Simulation summary

With r2SCAN+rVV10, we obtain for NdMn2Si2 (I4/mmm) (+2.25% uniaxial strain along [110]) a density of states within about 0.2 eV of the Fermi energy of 0.762 states/eV per atom, a spin polarization near EF of -20.19 %, a maximum site-projected spin moment of 2.976 μ_B and a stress along the uniaxial loading direction (positive for tension) of 3.904 GPa. Measurements on unstrained NdMn2Si2 (I4/mmm) find an ordered moment of 2.83 μB (for Nd, 1.6 K, neutron diffraction).
With r2SCAN meta-GGA, we obtain for rutile nickel difluoride an effective mass of electrons of 2.19 m0.
Calculations on lutetium manganese phosphide (Lu2Mn12P7) (Pm) with DFT (PBE) yield a cell volume per atom of 12.6 Å³ per atom.
With PET-MAD-S 1.6 (machine-learned potential), we obtain for niobium titanium nitride (Nb3TiN4) (P-6m2) (-1% (0001) biaxial strain) an energy difference ΔE with respect to the unstrained lattice of 3.852 meV/atom and a direction-averaged in-plane stress σip (positive for tension) of -5.980 GPa.
Calculations on NbV intermetallic (Pm-3m) (at the lattice parameters of NbW) with SCAN yield a density of states within about 0.2 eV of the Fermi energy of 1.234 states/eV per atom, a ⟨vF⟩ of 4.260 10⁵ m/s, a spin polarization near EF of -39.43 % and a maximum site-projected spin moment of 1.332 μ_B.
Calculations on ordered Zr0.5Ti0.5O2 (Cmmm) (under uniaxial strain of +1.5% in the [001] direction) with rigid-ion Morse (force field) yield an energy difference ΔE with respect to the unstrained lattice of 2.686 meV/atom and a stress along the uniaxial loading direction (positive for tension) of 4.934 GPa.
With optB88-vdW, we obtain for BiCoO2S (Pmm2) a cell volume per atom of 15.2 Å³ per atom.
With r2SCAN meta-GGA, we obtain for a 2D sheet of ordered AlTe0.5Se0.5 (remark: doubtful) a conduction band minimum below the vacuum level of 3.58 eV.
Calculations on indium manganese fluoride (InMnF4) (I4/mcm) with PBE+U yield a maximum site-projected spin moment of 3.870 μ_B.
With PET-OMat-S (machine-learned potential), we obtain for MoFeCdAl9 (P-6m2) (remark: without LO-TO splitting) a highest phonon wavenumber at q = 0 (without LO–TO splitting) of 391 cm⁻¹.
Calculations on AgAl3 intermetallic (P4/mmm) (-2% (001) biaxial strain) with EAM (force field) yield a cell volume per atom of 16.5 Å³ per atom.
With r2SCAN meta-GGA, we obtain for RuWTi2O8 (Cm) a volumetric mass density of 5.805 g/cm3, a nearest-neighbor distance averaged over all atoms of 1.876 Å, a lattice parameter a of 12.56 Å, a unit-cell parameter b of 3.861 Å, a lattice constant c of 6.409 Å and a conventional unit cell angle β of 110.6 degrees.
With DFT (PBE), we obtain for AlIn (P4/mmm) a cell volume per atom of 22.1 Å³ per atom.
Calculations on a 2D sheet of tungsten disulphide with PBE0@PBE yield a computed VBM–CBM gap of 3.13 eV.
With DFT-LDA, we obtain for ordered Al0.5In0.5N (Cm) (-0.75% (001) biaxial strain) an effective mass of electrons of 0.17 m0.
Calculations on niobium monophosphide (I41md) (-3% biaxial strain in (001), no Poisson relaxation) with DFT (PBEsol) (remark: without LO-TO splitting) yield a highest phonon wavenumber at q = 0 (without LO–TO splitting) of 416 cm⁻¹. Experiment gives unstrained NbP (I41md) a highest zone-centre phonon of 391 cm⁻¹ (single crystal, Raman at room temperature).
Calculations on ZrMoSi4 (P2) with r2SCAN meta-GGA yield a ΔHf of -0.43 eV per atom.
With SevenNet-0 (machine-learned potential), we obtain for melilite-type Sr2MgGe2O7 a cell volume per atom of 15.3 Å³ per atom.
Calculations on smithsonite (ZnCO3) (R-3c) (+0.75% biaxial strain in the (0001) plane) with DFT (PBEsol) yield a cell volume per atom of 9.4 Å³ per atom. In experiments on unstrained ZnCO3 (R-3c), the volume is 9.39 Å³/atom (diffraction).
With DFT (PBEsol), we obtain for Ru4RhCo3 intermetallic (Pmm2) (+2% biaxial strain in (001), no Poisson relaxation) a nearest-neighbor distance averaged over all atoms of 2.576 Å, a d_min(Co–first shell) of 2.550 Å and a longest Co bond length in the first coordination shell of 2.688 Å.
Calculations on lutetium oxide iodide (P4/nmm) (+2% (001) biaxial strain) with TASK yield a computed VBM–CBM gap of 5.03 eV.
Calculations on AlB3N4 (Imm2) with PBEsol+D3(BJ) (remark: doubtful) yield a mh* (harmonic average over directions) of 1.111 m0.
Calculations on ordered GeS0.5Se0.25Te0.25 (Pm) (+2% (001) biaxial strain) with GW (G0W0@PBE) yield a computed minimum direct band gap of 1.146 eV.
Calculations on silver copper sulfide (Ag3CuS2) (Ibam) with WC yield an effective mass of electrons of 0.24 m0.
Calculations on HfV (P-6m2) (at 5 GPa) with AM05 yield a density of states within about 0.2 eV of the Fermi energy of 1.422 states/eV per atom, a ⟨vF⟩ of 2.391 10⁵ m/s, a spin polarization near EF of 36.23 % and a maximum site-projected spin moment of 0.859 μ_B.
Calculations on Mo5RuAl2 intermetallic (P-4m2) (+1.6% biaxial strain in (110), no Poisson relaxation) with DFT (PBE) (remark: doubtful) yield a density of states within about 0.2 eV of the Fermi energy of 0.610 states/eV per atom.
Calculations on KLaNBr (R3m) (+1.6% biaxial strain in the (11-20) plane) with DFT (PBEsol) yield a cell volume per atom of 25.2 Å³ per atom.
Calculations on dhcp palladium with DFT (PBEsol) yield a volumetric mass density of 12.13 g/cm3, a nearest-neighbor distance averaged over all atoms of 2.732 Å, a lattice parameter a of 2.732 Å, a lattice constant c of 9.012 Å and a mean Pd-site bond distance (CN = 12) of 2.741 Å. Measurements on Pd (Fm-3m) find a density of 12 g/cm³ (near STP).
With DFT (PBEsol), we obtain for niobium chromium nitride (NbCrN2) (P-6m2) (at the lattice parameters of NbVN2) a computed VBM–CBM gap of 0.00 eV.
Calculations on Nb2MoRu3Si3 (Amm2) with PET-OMAD-S (machine-learned potential) yield a bulk modulus of 237 GPa.
Calculations on vanadium chromium nitride (VCr2N3) (R32) (at the lattice parameters of VW2N3) with DFT (PBE) yield a ρ × λ (directional average) of 18.44 10⁻¹⁶ Ω m², a basal-plane ρλ of 18.98 10⁻¹⁶ Ω m² and a product of resistivity and electron mean free path along the c direction of 17.46 10⁻¹⁶ Ω m².
Calculations on indium yttrium scandium nitride (In4YSc3N8) (P3m1) (-3% (11-20) biaxial strain) with r2SCAN meta-GGA yield an effective mass of electrons of 0.22 m0.